When BaSeI (C2/m) is calculated with GW (G0W0 from PBEsol), the computed VBM–CBM gap is 2.22 eV. When 1T-HfS2 (P-3m1) (+0.5% biaxial strain in the (0001) plane) is calculated with HSE06+D3(BJ), the computed VBM–CBM gap is 1.58 eV. In the lab, unstrained HfS2 (1T, CdI2-type, P-3m1) shows a band gap of 1.99 eV (300 K, optical absorption).